Simulation summary

r2SCAN+U gives Mg4Mn5(AsO4)6 (C2) a site magnetic moment (max.) of 4.24 μ_B, a saturation magnetization of 0.00 T and an E(lowest non-FM order) − E(FM) of -7 meV per magnetic atom. r2SCAN meta-GGA gives MnCuAs (P4/nmm) a calculated density of 6.50 g/cc, a decomposition energy (negative if stable) of 89 meV per atom and an atomisation energy per atom of 3.54 eV/atom. r2SCAN meta-GGA predicts that NpRu<sub>3</sub>B<sub>2</sub> (P6/mmm) has a calculated density of 11.94 g/cc, a decomposition energy (negative if stable) of -56 meV per atom, an atomisation energy per atom of 6.42 eV/atom and a density of states at the Fermi energy of 0.59 per eV per atom. r2SCAN meta-GGA predicts that chalcopyrite copper aluminum sulfide has a calculated density of 3.50 g/cc, a decomposition energy (negative if stable) of -64 meV per atom and an atomisation energy per atom of 4.32 eV/atom. When it is measured, the density is 3.47 g/cm³ (chalcopyrite). HSE06 hybrid DFT gives KFe<sub>2</sub>Se<sub>3</sub> (Cmcm) a computed band-gap energy of 2.0 eV. G0W0@r2SCAN gives Rb<sub>2</sub>Al<sub>2</sub>Se<sub>3</sub>S (P1) an offset of the lowest direct bandgap above the fundamental bandgap in one-shot GW before excitonic corrections of 0.02 eV. r2SCAN meta-GGA gives CsAgH2 (Fd-3m) a calculated density of 5.14 g/cc, a decomposition energy (negative if stable) of 2 meV per atom and an atomisation energy per atom of 2.19 eV/atom. r2SCAN+rVV10 gives CsLu<sub>6</sub>SbS<sub>11</sub> (Pm) (gap: HSE06, wavelength: 589, thickness: 500) a computed Kane energy E<sub>P</sub> of the lowest direct interband transition of 0.61 eV. r2SCAN+rVV10 gives KAl(CO<sub>3</sub>)<sub>2</sub> (R-3) a net magnetization of 0.0 μB/atom. r2SCAN+U gives MgFe<sub>3</sub>B<sub>8</sub>O<sub>16</sub> (C2) (remark: the magnetic order is undecided) a site magnetic moment (max.) of 3.47 μ_B, a saturation magnetization of 0.21 T and an E(lowest non-FM order) − E(FM) of -4 meV per magnetic atom. r2SCAN+rVV10 gives K<sub>2</sub>NaScBr<sub>6</sub> (Fm-3m) an E<sub>form</sub> of -1.9 eV/atom. r2SCAN meta-GGA gives YCo5 (Imma) an average volume per atom of 14 Å3/atom. Measurements on YCo5 (P6/mmm) find a volume of 14.06 Å³/atom (diffraction). PBE0 predicts that CsRb<sub>2</sub>F<sub>6</sub> (C2/m) has an average volume per atom of 22 Å3/atom. r2SCAN meta-GGA gives KLiCoS<sub>2</sub> (P2<sub>1</sub>/c) a site magnetic moment (max.) of 2.22 μ_B, a saturation magnetization of 0.00 T and an E(lowest non-FM order) − E(FM) of -117 meV per magnetic atom. DD-r2SCANH with spin-orbit coupling predicts that Cs<sub>3</sub>Bi<sub>2</sub>Br<sub>9</sub> (cesium bismuth bromide) (P-3m1) has an E<sub>g</sub>^dir − E<sub>g</sub> (DD-r2SCANH) of 0.19 eV. r2SCAN meta-GGA gives Sc<sub>4</sub>FeCoSi<sub>4</sub> (Cm) a site magnetic moment (max.) of 1.86 μ_B, a saturation magnetization of 0.00 T, an absolute spin polarisation at the Fermi level of 0.0 % and an E(lowest non-FM order) − E(FM) of -13.8 meV per magnetic atom. r2SCAN+rVV10 gives RbKCa<sub>2</sub>P<sub>2</sub> (P4/nmm) a net magnetization of 0.0 μB/atom. r2SCAN+U gives Ca4Mn2RuO9 (R3) a site magnetic moment (max.) of 4.09 μ_B, a saturation magnetization of 0.00 T and an E(lowest non-FM order) − E(FM) of -64 meV per magnetic atom. r2SCAN meta-GGA predicts that CaMg(CO<sub>3</sub>)<sub>2</sub> (calcium magnesium carbonate) (R-3c) has a net magnetization of 0.0 μB/atom. r2SCAN meta-GGA gives Na<sub>2</sub>AgI<sub>4</sub> (P6<sub>3</sub>/mmc) (remark: the magnetic order is undecided) a net magnetization of 0.0 μB/atom. r2SCAN meta-GGA gives V6S5Cl2 (Cm) a net magnetization of 0.0 μB/atom. an optimally tuned hybrid (PBE-based) predicts that CaHgO<sub>2</sub> (R-3m) has a tuned fraction of short-range exact exchange of 24.5 % and a WF spread Ω for the orbital used to tune the hybrid of 1.03 Å². r2SCAN+rVV10 gives CsCdI<sub>3</sub> (cesium cadmium triiodide) (R-3m) a first-step mass loss due to I release of 20.3 %. r2SCAN meta-GGA gives Cu<sub>2</sub>CrO<sub>5</sub> (I4<sub>1</sub>/a) a largest altermagnetic splitting between spin-up and spin-down bands of 0.28 eV, an average altermagnetic (AM) splitting of opposite-spin bands of 0.071 eV and an energy gain of the most stable altermagnetic configuration over the lowest non-altermagnetic one of 10.4 meV per magnetic atom. r2SCAN+rVV10 gives K<sub>2</sub>S<sub>2</sub>O<sub>7</sub> (potassium disulfate) (C2/c) a computed band-gap energy of 6.3 eV. r2SCAN+U+rVV10 predicts that TlFeCl<sub>3</sub> (thallium iron trichloride) (Cmmm) has an E<sub>form</sub> of -1.2 eV/atom. DFT (PBE) predicts that Sc<sub>2</sub>Hf<sub>5</sub>O<sub>13</sub> (C2/m) has an average volume per atom of 14 Å3/atom. r2SCAN meta-GGA predicts that TiRuIrO<sub>6</sub> (P4<sub>2</sub>nm) has an elastic shear modulus of 100 GPa and a Young's modulus (Y) of 266 GPa. DD-r2SCANH with spin-orbit coupling predicts that InGaSe<sub>2</sub> (Pm) has a computed band-gap energy of 1.6 eV. r2SCAN meta-GGA gives Cs<sub>2</sub>CrO<sub>4</sub> (caesium chromate) (Cmc2<sub>1</sub>) a net magnetization of 0.0 μB/atom. DFT (PBE) gives RbTaF6 (Cmcm) an average volume per atom of 31 Å3/atom. r2SCAN+rVV10 predicts that Cs<sub>2</sub>HgSiO<sub>4</sub> (C2) has a net magnetization of 0.0 μB/atom.